Simulation summary

According to r²SCAN+rVV10+SOC, triclinic Mg<sub>2</sub>Hg<sub>4</sub>Se<sub>5</sub>S (P1, #1) has a ΔE<sub>mix</sub> vs. Cm MgHg<sub>2</sub>S<sub>3</sub> and Cm MgHg<sub>2</sub>Se<sub>3</sub> of 3.669 meV atom⁻¹.
At the HSE level, delafossite AgInO<sub>2</sub> (R-3m, #166) shows a calculated maximum gap around the Fermi energy of 1.620 eV and a calculated ε(lowest unoccupied) − ε(highest occupied) of 1.620 eV. In experiments on AgInO2 (R-3m), the band gap is 2.05 eV (3-layer polytype, powder, diffuse reflectance).
According to optB88-vdW, a V<sub>Hg</sub><sup>0</sup> center (site 2 of 3) in monoclinic Hg<sub>3</sub>Zn<sub>3</sub>SeTe<sub>5</sub> (Pm, #6) (24-atom supercell) has a calculated ε(lowest unoccupied) − ε(highest occupied) of 0.000 eV.
At the PET-OMat-S (machine-learned potential) level, orthorhombic Co<sub>2</sub>IrCu<sub>3</sub>Al<sub>3</sub> (Fmm2, #42) shows a polycrystalline transverse sound velocity of 2.843 km s⁻¹ and an elastic-constant Debye temperature T<sub>D</sub> of 408.1 K.
According to HSE, tetragonal BeCdSn<sub>2</sub>As<sub>4</sub> (100) (I-4, #82) (t<sub>film</sub> = 14.5 Å) has a calculated band-gap energy of 1.35 eV.
At the r²SCAN level, hexagonal La<sub>2</sub>Cu<sub>3</sub>Ga<sub>6</sub> (10-10) (P-62m, #189) (t<sub>film</sub> = 19.7 Å) shows an electronic density of states near the Fermi level (within about 0.2 eV) of 0.563 states/eV per atom.
At the PET-OMat-S (machine-learned potential) level, tetragonal RuIr<sub>2</sub>Co (I-4m2, #119) shows a stiffness matrix element C44 of 221.1 GPa and a Hill-averaged Poisson ratio of 0.233.
At the r²SCAN level, orthorhombic CdZn<sub>3</sub>STe<sub>3</sub> (Pmm2, #25) shows a lattice parameter a of 4.263 Å, a lattice parameter b of 8.642 Å and a unit-cell edge length c of 5.980 Å.